Simulation summary

Q: What does r2SCAN+rVV10 give for the Rb3Cu5Se5 (132) surface (C222_1)?
A: The surface energy is 0.31 J/m2.

Task: estimate the r2SCAN+rVV10 result for LiGa2AsTe2 (Cmc2_1).
Answer: density 4.93 g/cm³, energy above competing phases 33 meV/atom and cohesive energy 3.22 eV/atom

Q: What does r²SCAN give for NaVS2 (C2/m) (remark: the magnetic order is undecided)?
A: The largest atomic moment is 1.79 μB, the magnetisation is 0.32 T, the size of the spin polarisation at Fermi level is 100 % and the lead of parallel spins over the best other order is 2 meV per magnetic atom.

Q: What does r2SCAN+U give for FeSbO4 (iron antimonate) (Pbcn)?
A: The volume is 11.1 Å³/atom.

Q: What does r²SCAN give for Cr3Mo8N12 (P-31m)?
A: The shear modulus is 218 GPa and the Young's modulus is 532 GPa.

Q: What does r²SCAN give for Au4Cd3Zn (Cmmm)?
A: The net moment is 0.00 μB/atom.

Task: estimate the r2SCAN+U result for the Ra2CaWO6 (100) surface (Fm-3m).
Answer: surface energy 1.07 J/m2

Q: What does r²SCAN give for MgSi8C8 (R-3m)?
A: The net moment is 0.00 μB/atom.

Task: estimate the r2SCAN+U with independent particles and HSE06's gap, where absorption reaches 1 per μm result for MgTaV2O6 (P1) (gap: HSE06, wavelength: 633, thickness: 200) (remark: by direct transitions alone, 0.02 eV above the indirect gap).
Answer: photon energy at which absorption reaches 1 per μm 1.58 eV

Q: What does r²SCAN give for CuBe7Al (I4_1md)?
A: The shear modulus is 125 GPa and the Young's modulus is 284 GPa.

Q: What does PBEsol give for Al3Si (Pm-3m)?
A: The net moment is 0.00 μB/atom.

Task: estimate the r²SCAN result for the Rb3Au3Zn4 (11-4) surface (P2_1/m).
Answer: surface energy 0.43 J/m2

Task: estimate the HSE06 result for zircon-type lutetium phosphate (I4_1/amd).
Answer: calculated least direct gap 8.00 eV
In the lab, it shows an optical gap of 8.6 eV (host exciton creation energy).

Q: What does HSE06 give for Au3SbS3 (R3c)?
A: The calculated band gap is 2.01 eV.

Q: What does r²SCAN give for the Al3Ti5N9H2 (0001) surface (R3m)?
A: The surface energy is 0.06 J/m2.

Q: What does r²SCAN give for ScB3C3 (P-62m)?
A: The bulk modulus is 172 GPa.